{"formula": "Be2Zn2SeSTe2", "sg": "P3m1, No. 156", "xc": "DFT (PBEsol)", "m_e* [mₑ]": 0.25}
{"formula": "Mg4Ir10CoNiB4", "sg": "P4/m, No. 83", "case": "(001)-plane biaxial strain: -2.4%", "xc": "DFT (PBEsol)", "volume per atom [Å3/atom]": 12.1}
{"formula": "MgZnSc4O8", "sg": "F-43m, No. 216", "case": "uniaxial [001] strain of +2.4%, laterally clamped", "xc": "PBE0", "theoretical E_g^dir [eV]": 6.019}
{"formula": "Ba3ZrNb2O9", "sg": "P-3m1, No. 164", "xc": "DFT (PBEsol)", "remark": "without LO-TO splitting", "highest optical phonon frequency at Γ [cm^-1]": 713}
{"formula": "PMnO3", "sg": "P4mm, No. 99", "case": "under an applied pressure of 5 GPa", "xc": "CHGNet 0.3.0 (machine-learned potential)", "remark": "doubtful: it relaxed to a cell whose proportions differ from the given one's by over 8%", "volume per atom [Å3/atom]": 11.5}
{"formula": "MnBr2", "sg": "C2/m", "case": "+1.5% shear strain between [010] and [001]", "xc": "rev-vdW-DF2", "⟨d_NN⟩ [Å]": 2.671, "smallest first-neighbour distance of manganese [Å]": 2.671, "distance from Mn to its farthest first-shell neighbor [Å]": 2.684}
{"formula": "geikielite (MgTiO3)", "sg": "R-3", "xc": "DFT (LDA)", "relative energy E_rel (reference: C2/m structure) [meV per atom]": -107.1}
{"formula": "Sn2GeSi", "sg": "R3m, No. 160", "case": "(0001)-plane biaxial strain: +3.6%", "xc": "PBE0", "theoretical E_g^dir [eV]": 0.807}
{"formula": "RuSe2", "sg": "Pnnm", "xc": "GW (G0W0 from PBE)", "theoretical band gap E_g [eV]": 0.59, "experiment": "RuSe2 (Pa-3): band gap 0.76 eV (single crystal, optical absorption)"}
{"formula": "Cs2CO3", "sg": "P63/mcm, No. 193", "case": "fixed Tl2CO3 cell", "xc": "DFT (r2SCAN)", "m_e* [mₑ]": 0.52}
{"formula": "LaAg2In", "sg": "Fm-3m, No. 225", "xc": "DFT (PBE)", "cell parameter a [Å]": 7.250, "density [g/cm^3]": 8.183, "⟨d_NN⟩ [Å]": 3.139, "smallest first-neighbour distance of lanthanum [Å]": 3.139, "distance from La to its farthest first-shell neighbor [Å]": 3.139, "experiment": "a = 7.156 Å (diffraction)"}
{"formula": "In3GaAl2N6", "sg": "Cm, No. 8", "xc": "DFT (r2SCAN)", "hole effective mass (harmonic mean over directions) [mₑ]": 0.460}